crystal & space group & case & method & remark & result & measured \\
\hline
Ca1 O6 Pt3 & Immm, no. 71 & - & Boltzmann equation in r2SCAN & - & off-diagonal fraction κOD/κL at room temperature (BTE, r2SCAN) 1.14 %; average frequency-normalised phonon linewidth at room temperature (Boltzmann transport, r2SCAN) 0.85 % & - \\
Au3 Ge2 P6 Si3 & I-43m, no. 217 & - & DFT (r2SCAN) & - & formation enthalpy -0.2 eV per atom & - \\
Cs1 S6 V1 W2 & P-62m, no. 189 & - & hybrid DFT (HSE06) & - & theoretical bandgap energy 1.7 eV & - \\
VO (vanadium monoxide) & Pmmn, no. 59 & temperature: 300 & hybrid DFT (HSE06) & - & four-phonon scattering fraction for heat-carrying phonons at room temperature (BTE, HSE06) 6.4 %; HSE06 BTE mean free path Λ50 at 50% thermal conductivity accumulation at room temperature 69.8 nm & - \\
Bi1 Hf2 Ir3 Sb2 Ti1 & I-4m2, no. 119 & - & r2SCAN with the gap of HSE06, with independent particles & - & film extinction coefficient at 365 nm 2.30; thin-film refractive index (n) at λ = 365 nm 4.14 & - \\
SrIr2O4 & P21/m & (10-1) surface & DFT (r2SCAN) & - & surface energy σ 1.2 J m-2 & - \\
HoRh3B2 & P6/mmm & - & DFT (r2SCAN) & - & line resistivity at 8 nm linewidth and 300 K (square cross-section, r2SCAN) 19.4 μΩ cm & - \\
I2 Nb1 S1 & C2, no. 5 & - & r2SCAN+D4 & - & crystal density 4.88 g cm⁻³; formation energy ΔEcp relative to the most competing phases 132 meV/atom & - \\
Ca2PtO4 & Pbam & temperature: 300 & hybrid DFT (HSE06) & - & κph at room temperature along the most thermally conductive direction, from the BTE at the HSE06 level 29.55 W/(m·K); average lattice thermal conductivity without isotope scattering at room temperature from the Boltzmann transport equation using HSE06 16.11 W/(m·K); four-phonon scattering fraction for heat-carrying phonons at room temperature (BTE, HSE06) 8.8 %; HSE06 BTE mean free path Λ50 at 50% thermal conductivity accumulation at room temperature 39.6 nm; a-axis lattice thermal conductivity at room temperature (BTE, HSE06) 7.28 W/(m·K); phononic thermal conductivity κph parallel to the crystallographic b axis at room temperature from the BTE at the HSE06 level 10.99 W/(m·K) & - \\
Sb3 Se6 Y1 & Pmn21, no. 31 & - & TASK & - & theoretical Eg,dir^TASK − Eg,fund^TASK 0.03 eV & - \\
F6 Ge1 Ti1 & Cc, no. 9 & - & a learned potential, harmonic, on a structure that the potential relaxed and DFT didn't & - & lowest Γ-point optical phonon frequency from a machine-learned potential (negative if imaginary) 22 cm⁻¹; highest Γ-point phonon frequency without LO-TO splitting (machine-learning potential) 774 cm⁻¹; minimum phonon frequency over cell-doubling q-points with a machine-learned interatomic potential (negative values denote imaginary frequencies) 32 cm⁻¹; largest imaginary phonon frequency from a machine-learning potential (given as negative, 0 if none) 0 cm⁻¹; highest phonon frequency from a machine-learned interatomic potential 786 cm⁻¹; mean phonon frequency ⟨ω⟩ (MLIP) 288 cm⁻¹ & - \\
Mg1 S4 Ta2 & Pnnm, no. 58 & wavelength: 193 & hybrid DFT (HSE06) & - & index of refraction at λ = 193 nm (HSE06) 2.94; HSE06 birefringence at 193 nm 0.438 & - \\
Ti5Be2B8 & Cmmm & - & DFT (r2SCAN) & - & formation enthalpy -0.9 eV per atom & - \\
ordered Sn0.75Ge0.25S & R3, no. 146 & - & r2SCANh & - & theoretical bandgap energy 2.4 eV & Sn0.75Ge0.25S (Pnma): band gap = 1.27 eV (nanostructure, diffuse reflectance) \\
As1 Ga2 Li1 Te2 & I-4m2, no. 119 & bands: hse06, direction: fastest, kelvin: 300, field: 100, length: 50, height: 0.5 & ensemble Monte Carlo (on r2SCAN's valleys corrected by HSE06, with an input set by hand) & with an input chosen by hand & transient electron drift velocity averaged over the initial 50 nm at 100 kV/cm 3.65 10⁷ cm/s; longitudinal electron mobility (∥ E, Monte Carlo) 1400 cm²/(V s) & - \\
Pb1 Se2 Sr1 & R-3m, no. 166 & - & HSE06 with spin-orbit coupling where it matters, averaged at 300 K & - & average effective mass of holes with the HSE06 hybrid functional 0.36 mₑ & - \\
As2 Cs2 Mo2 O16 Sn1 Ti1 & P-1, no. 2 & (001) facet & DFT (r2SCAN) & may be polar & surface energy σ 0.8 J m-2 & - \\
Al1 S1 Si1 & R-3m, no. 166 & temperature: 300 & r2SCAN+rVV10 & - & max. principal κL (300 K, BTE, r2SCAN) 41.00 W/(m·K); average lattice thermal conductivity κL at room temperature without isotope scattering (Boltzmann transport equation, r2SCAN) 29.01 W/(m·K); proportion of heat-carrying phonon scattering due to four-phonon interactions in an r2SCAN BTE calculation at room temperature 7.0 %; Λ50 at room temperature (phonon BTE, r2SCAN) 74.1 nm; lattice thermal conductivity along the a axis at room temperature from the Boltzmann transport equation with r2SCAN 41.00 W/(m·K); κph(300 K) parallel to b from the Peierls–Boltzmann equation at the r²SCAN level 41.00 W/(m·K) & - \\
RaO (radium oxide) & P63/mmc, no. 194 & temperature: 300 & DFT (r2SCAN) & - & c-axis κ_lat at room temperature from first-principles Boltzmann transport (r²SCAN) 4.03 W/(m·K) & - \\
NaCl-type strontium telluride & - & - & r2SCAN+rVV10 & - & lattice thermal conductivity along the a axis at room temperature from the Boltzmann transport equation with r2SCAN 11.19 W/(m·K); κph(300 K) parallel to b from the Peierls–Boltzmann equation at the r²SCAN level 11.19 W/(m·K); c-axis κ_lat at room temperature from first-principles Boltzmann transport (r²SCAN) 11.19 W/(m·K); Λ50 at room temperature (phonon BTE, r2SCAN) 33.8 nm; average lattice thermal conductivity κL at room temperature without isotope scattering (Boltzmann transport equation, r2SCAN) 11.64 W/(m·K); proportion of heat-carrying phonon scattering due to four-phonon interactions in an r2SCAN BTE calculation at room temperature 16.2 % & - \\
Br2 O2 Pb3 & Pnma, no. 62 & - & r2SCAN+rVV10 & - & formation enthalpy -1.3 eV per atom & formation enthalpy = -738.06 kJ/mol \\
NaLuF4 & P4/nbm & - & DFT (r2SCAN) & - & bulk modulus 75 GPa & - \\
La1 Pd1 Si3 & I4mm, no. 107 & - & DFT (r2SCAN) & - & formation enthalpy -0.7 eV per atom & - \\
Na1 Pr1 S3 Sn1 & P3m1, no. 156 & - & r2SCAN+rVV10 & - & formation enthalpy -1.5 eV per atom & - \\